r²SCAN+rVV10 run on TaTe5 in Cmcm finished: volume per atom = 31.5 Å³ per atom
r²SCAN+rVV10 run on monoclinic CuBi5S8 in C2/m finished: volume per atom = 24.2 Å³ per atom
r²SCAN+rVV10 run on trigonal In2Pd3Zr in P-3m1 finished: volume per atom = 17.5 Å³ per atom
r²SCAN+rVV10 run on tetragonal magnesium indium telluride (MgIn2Te4) in I-4 finished: volume per atom = 35.3 Å³ per atom
r²SCAN+rVV10 run on monoclinic Hg2CaTe3 in Cc finished: volume per atom = 32.2 Å³ per atom
r²SCAN+rVV10 run on monoclinic aluminum telluride (Al2Te3) in Cc finished: volume per atom = 31.8 Å³ per atom
r²SCAN+rVV10 run on hexagonal SnKAs in P63mc finished: volume per atom = 31.0 Å³ per atom [expt.: volume 31.13 Å³/atom (diffraction)]
r²SCAN run on Hf3N in P63/mmc finished: volume per atom = 17.2 Å³ per atom
r²SCAN run on orthorhombic Ni3W in Pmmn finished: volume per atom = 11.6 Å³ per atom
r²SCAN+rVV10 run on trigonal BiIn2Te in P-3m1 finished: volume per atom = 37.2 Å³ per atom
HSE06+D3 run on triclinic CH5PO3N2 in P-1 finished: volume per atom = 9.2 Å³ per atom [expt.: volume 9.35 Å³/atom (296 K, diffraction)]
r²SCAN+rVV10 run on orthorhombic TiGeSi in Cmcm finished: volume per atom = 15.0 Å³ per atom
r²SCAN run on orthorhombic ZnFe14Ge in Cmmm finished: volume per atom = 11.9 Å³ per atom
r²SCAN run on orthorhombic Al2Y5O2 in Imma finished: volume per atom = 22.8 Å³ per atom
BEEF-vdW run on SnGe7 in P-43m finished: volume per atom = 26.0 Å³ per atom
r²SCAN run on trigonal Hf36Cl in P-3m1, ISPIN = 1 finished: volume per atom = 22.2 Å³ per atom
r²SCAN+rVV10 run on monoclinic GdLi3Br6 in C2 finished: volume per atom = 25.9 Å³ per atom
r²SCAN run on rhombohedral sodium bismuth titanate (NaBiTi2O6) in R3 finished: volume per atom = 11.8 Å³ per atom
r²SCAN+rVV10 run on tetragonal indium monosulfide (InS) in I4/mmm finished: volume per atom = 22.0 Å³ per atom [expt.: InS (Pnnm): volume 23.29 Å³/atom (diffraction)]
r²SCAN+rVV10 run on triclinic PbCs2O2 in P-1 finished: volume per atom = 27.6 Å³ per atom
r²SCAN run on LaY15Si16 in Cmm2 finished: volume per atom = 22.0 Å³ per atom
rev-vdW-DF2 run on triclinic yttrium thiophosphate (YPS4) in P-1 finished: volume per atom = 23.4 Å³ per atom [expt.: YPS4 (I41/acd): volume 22.47 Å³/atom (diffraction)]
r²SCANh run on triclinic Ag7TlB24O40 in P1 finished: volume per atom = 9.4 Å³ per atom
r²SCAN run on monoclinic SnHgCu2Te2Se2 in C2 finished: volume per atom = 27.4 Å³ per atom